When the junction between Cd₀.₆₈₇₅Mg₀.₃₁₂₅Se₀.₂₅Te₀.₇₅ and CdMgTe (68.75% Cd) grown on CdTe(001) is calculated with HSE06 with spin–orbit coupling, the conduction-band edge of Cd₀.₆₈₇₅Mg₀.₃₁₂₅Te above that of Cd₀.₆₈₇₅Mg₀.₃₁₂₅Se₀.₂₅Te₀.₇₅ is 0.230 eV, the valence-band edge of Cd₀.₆₈₇₅Mg₀.₃₁₂₅Se₀.₂₅Te₀.₇₅ above that of Cd₀.₆₈₇₅Mg₀.₃₁₂₅Te is -0.0404 eV, the calculated band gap Eg of Cd₀.₆₈₇₅Mg₀.₃₁₂₅Se₀.₂₅Te₀.₇₅ is 1.54 eV and the calculated band gap Eg of Cd₀.₆₈₇₅Mg₀.₃₁₂₅Te is 1.73 eV.
When Fm-3m Au(111) on Pnnm FeP2(001) is calculated with r2SCAN+rVV10 with HSE06 band edges (remark: this method failed a lab check: a barrier's change between two metals on one substrate), the ΦBn is 0.855 eV and the ΦBp is 0.760 eV.
We ran r2SCAN+rVV10 on the lanthanum bismuthide (100)/cesium zirconium chloride (100) interface (remark: this method failed a lab check: work of separation) and found that its work of separation per unit area is 0.174 J m-2.
When Fd-3m ZrMo2(100) on P63mc MgTe(11-20) is calculated with r2SCAN+rVV10 with HSE06 band edges (remark: this method failed a lab check: a barrier's change between two metals on one substrate), the ΦBn is 0.826 eV and the ΦBp is 2.29 eV.
When the nickel disilicide (111)/lanthanum niobate (110) interface is calculated with r2SCAN+rVV10, the shortest interfacial contact distance is 1.68 Å and the interface dipole is 1.85 eV.
When the Ti₂AlC(0001)/ScPtSb(110) interface is calculated with r2SCAN+rVV10 (remark: this method failed a lab check: work of separation), the work of separation per unit area is 3.25 J m-2.
We ran HSE06 with spin-orbit coupling where it matters, at 300 K on Zn4BeS5 (I-4m2) and found that its density of states effective mass for electrons mde with the HSE06 hybrid functional is 0.24 m₀.
When the chrome carbide (001)/La₂TiO₅(100) interface is calculated with r2SCAN+rVV10, the shortest interfacial contact distance is 1.78 Å and the interface dipole is 2.15 eV.
When the niobium-germanium(100)/YIr₂(110) interface, fit 3 is calculated with r2SCAN+rVV10, the work of separation per unit area is 4.76 J m-2, the shortest interfacial contact distance is 2.38 Å and the Φ(Nb₃Ge) − Φ(YIr₂) is -0.853 eV.
When the junction between gallium arsenide and InGaP (31.25% In) grown on Al₀.₇₅Ga₀.₂₅As(001) is calculated with HSE06 with spin–orbit coupling, the conduction-band edge of In₀.₃₁₂₅Ga₀.₆₈₇₅P above that of GaAs is 0.268 eV, the valence-band edge of GaAs above that of In₀.₃₁₂₅Ga₀.₆₈₇₅P is 0.385 eV, the calculated band gap Eg of GaAs is 1.28 eV and the calculated band gap Eg of In₀.₃₁₂₅Ga₀.₆₈₇₅P is 1.93 eV.
When the SrMg(111)/copper(111) interface, fit 3 is calculated with r2SCAN+rVV10, the work of separation per unit area is 2.03 J m-2, the shortest interfacial contact distance is 2.51 Å and the Φ(SrMg) − Φ(Cu) is -1.95 eV.
When Au3Pt on amorphous Al2O3 is calculated with r2SCAN (remark: a learned potential made the glass; this method failed a lab check: effective work function on HfO₂), the WF_eff is 5.20 eV.
When Pa-3 PdAs2(100) on F-43m AlP(100) is calculated with r2SCAN+rVV10 with HSE06 band edges (remark: this method failed a lab check: a barrier's change between two metals on one substrate), the ΦBn is 1.24 eV and the ΦBp is 1.02 eV.
We ran r2SCAN+rVV10 with HSE06 band edges on Pnnm OsAs2(010) on F-43m InP(110) and found that its valence-band edge of OsAs₂ above that of InP is -0.130 eV and its conduction-band edge of OsAs₂ above that of InP is -0.258 eV.
When RuAl on Si(111) is calculated with r2SCAN, the specific interfacial energy is 0.263 J m-2.
We ran r2SCAN on alumotantite (AlTaO₄) and found that its volume per atom is 10.0 Å^3/atom. In experiments on it, the volume is 10.06 Å³/atom (diffraction).
When the Hf₃AlN(001)/SrGa₄O₇(110) interface is calculated with r2SCAN+rVV10 (remark: this method failed a lab check: work of separation), the work of separation per unit area is 2.54 J m-2.
We ran r2SCAN on the (2 0 1) Y₃ZrN₄ surface (Cmmm, No. 65) and found that its work function Φ is 1.83 eV.
We ran r2SCAN+rVV10 on platinum(111) on top of yttrium orthoaluminate (100) and found that its separation between the metal and substrate slabs is 2.04 Å.
When the TiRu(100)/beryllium silicon nitride (010) interface is calculated with r2SCAN+rVV10, the shortest interfacial contact distance is 2.21 Å and the interface dipole is 0.331 eV.
We ran r2SCAN+rVV10 on the titanium nitride (100)/lutetium pyrosilicate (010) interface (remark: this method failed a lab check: work of separation) and found that its work of separation per unit area is 1.08 J m-2.
When the cadmium telluride (100)/tellurium dioxide (101) interface is calculated with r2SCAN+rVV10, the work of separation per unit area is 0.412 J m-2, the shortest interfacial contact distance is 2.21 Å and the interface dipole is 0.344 eV.
We ran HSE06 with spin–orbit coupling on the junction between gallium antimonide and Hg₀.₃₇₅Zn₀.₆₂₅Se₀.₆₂₅Te₀.₃₇₅ grown on GaSb(110) (remark: this method failed a lab check: barrier for electrons) and found that its conduction-band edge of Hg₀.₃₇₅Zn₀.₆₂₅Se₀.₆₂₅Te₀.₃₇₅ above that of GaSb is -0.595 eV.
We ran HSE06 with spin–orbit coupling on Al0.75Ga0.25As/AlAs0.375P0.625 on Al0.75Ga0.25As(001) and found that its conduction-band edge of AlAs₀.₃₇₅P₀.₆₂₅ above that of Al₀.₇₅Ga₀.₂₅As is -0.434 eV, its valence-band edge of Al₀.₇₅Ga₀.₂₅As above that of AlAs₀.₃₇₅P₀.₆₂₅ is 0.333 eV, its calculated band gap Eg of Al₀.₇₅Ga₀.₂₅As is 1.98 eV and its calculated band gap Eg of AlAs₀.₃₇₅P₀.₆₂₅ is 1.88 eV.